crystal & space group & case & functional & remark & result & measured \\
\hline
RhIrCu6 & P4/mmm & - & PBEsol & - & volume per atom 12.0 Å^3/atom & - \\
HfSe2 & R-3m & at 0.5 GPa & rev-vdW-DF2 & - & volume per atom 25.1 Å^3/atom & - \\
rock-salt NbC & Fm-3m & +1% biaxial strain in the (110) plane & MEAM (force field) & - & volume per atom 12.0 Å^3/atom & unstrained NbC (Fm-3m): volume = 11.16 Å³/atom (diffraction) \\
RuSi2 & P4/mmm & - & PBEsol+DMFT & - & largest paramagnetic-state d-shell local moment at long times 0.057 Bohr magnetons; max. d-shell μ_inst 1.394 Bohr magnetons; effective mass enhancement 1.080 & - \\
AlBiO2S & P4mm & - & r2SCAN & - & volume per atom 15.3 Å^3/atom & - \\
In2AuAgTe4 & Fmm2 & - & MS2 & doubtful: it includes the strain energy of another functional's geometry & enthalpy of formation -0.18 eV/atom & - \\
Cu3LiO2 & P2 & - & MACE-MPA-0+D3(BJ) (machine-learned potential) & - & incompressibility 94 GPa & - \\
Mo2RuAl3 & P63/mmc & on the lattice of Nb2RuAl3 & r2SCAN & - & electronic density of states near the Fermi level (within about 0.4 eV) 0.545 states/eV per atom & - \\
MgSb2 & Pna21 & - & r²SCAN+D3(BJ)-ATM & - & calculated smallest direct gap 1.467 eV & - \\
ordered Ba0.25Sr0.75NiSi & I4mm & +2.25% biaxial strain in the (100) plane & HSEsol & - & volume per atom 24.5 Å^3/atom & - \\
Sr2Al3GaS4Se4 & Pm & - & r2SCAN & - & hole effective mass (harmonic mean over directions) 0.780 m_0; ω_max(Γ) of the simulation cell 480.4 1/cm; enthalpy of mixing ΔH_mix from the Cccm end members SrGa2S2Se2 and SrAl2S2Se2 0.759 meV per atom & - \\
TiCu2 & Cmcm & - & HSE06 & - & volume per atom 13.3 Å^3/atom & - \\
In3P2Sb & I-4m2 & - & PBEsol & - & enthalpy of formation -0.12 eV/atom & - \\
LuRb2SbTe4 & P2/m & - & PET-MAD-S 1.6 (machine-learned potential) & without LO-TO splitting & highest Γ-point phonon frequency 142 1/cm & - \\
TaCu2 & Fmmm & - & PET-OMat-S (machine-learned potential) & - & Debye temperature from elastic constants 293.0 K & - \\
CaNb2Ir2 & I4/mmm & - & HSE06 & without LO-TO splitting & highest Γ-point phonon frequency 259 1/cm & - \\